Calculated properties

DFT-r2SCAN gives rhombohedral Sr2Pd7 (R-3m) (remark: the magnetic order is undecided) a magnetic moment of 0.05 μ_B/atom.

DFT-r2SCAN gives orthorhombic Mg2ZnSe2S (Cmc21) a magnetic moment of 0.00 μ_B/atom.

r2SCANh predicts that monoclinic Mg16TiGe7Si8N32 (Cm) has a magnetic moment of 0.00 μ_B/atom.

r2SCAN+D4 gives monoclinic GeSiS3 (P21/c) a magnetic moment of 0.00 μ_B/atom.

r2SCAN+U predicts that perovskite GdTiO3 has a magnetic moment of 1.20 μ_B/atom. In experiments on GdTiO3 (Pnma), the saturation moment per atom is 1.2 μB (single crystal, magnetometry).

DFT-r2SCAN predicts that tetragonal LiBa4CuO4(CO3)2 (I-42m) has a magnetic moment of 0.00 μ_B/atom.

DFT-r2SCAN gives cubic Zr4Pt2C (Fd-3m) a magnetic moment of 0.00 μ_B/atom.

DFT-r2SCAN gives tetragonal Hf5Hg3 (P4/mmm) a magnetic moment of 0.00 μ_B/atom.

DFT-r2SCAN predicts that Pr3Au4Si4 (Immm) (remark: 4f moments left out) has a magnetic moment of 0.00 μ_B/atom.

rev-vdW-DF2 predicts that cubic Ne63Cu (Fm-3m) (remark: the magnetic order is undecided) has a magnetic moment of 0.02 μ_B/atom.

DFT-r2SCAN gives L21 ScAg2In a magnetic moment of 0.00 μ_B/atom.

r2SCAN+rVV10 predicts that PbFCl-type calcium fluoride bromide (P4/nmm) has a magnetic moment of 0.00 μ_B/atom.

r2SCAN+rVV10 predicts that Zn2SnGeP4 (I-4) has a magnetic moment of 0.00 μ_B/atom.

r2SCAN+U predicts that tetragonal La2MoO5 (P4/m) has a magnetic moment of 0.00 μ_B/atom.

r2SCAN+U gives monoclinic Sr3CaV12O32 (C2/m) (remark: the magnetic order is undecided) a magnetic moment of 0.08 μ_B/atom.

DFT-r2SCAN predicts that orthorhombic Na2LiRhH4 (Cmcm) has a magnetic moment of 0.00 μ_B/atom.

r2SCAN+rVV10 predicts that In4Sb3As (P-43m) has a magnetic moment of 0.00 μ_B/atom.

DFT-r2SCAN predicts that orthorhombic HgInAlO4 (Imma) has a magnetic moment of 0.00 μ_B/atom.

r2SCAN+rVV10 predicts that CdBeTe2 (Pna21) has a magnetic moment of 0.00 μ_B/atom.

DFT-HSE06 predicts that orthorhombic Ho3GaO6 (Cmc21) (remark: 4f moments left out) has a magnetic moment of 0.00 μ_B/atom.

r2SCAN+U gives orthorhombic V3W2O12 (Pbcn) a magnetic moment of 0.18 μ_B/atom.

r2SCAN+rVV10 gives GdFe5Si3 (P4/mmm) a magnetic moment of 0.48 μ_B/atom.

r2SCAN+rVV10 predicts that Be2PbSiP4 (I-4) has a magnetic moment of 0.00 μ_B/atom.

r2SCAN+rVV10 gives rhombohedral Sb3AsS6 (R3m) a magnetic moment of 0.00 μ_B/atom.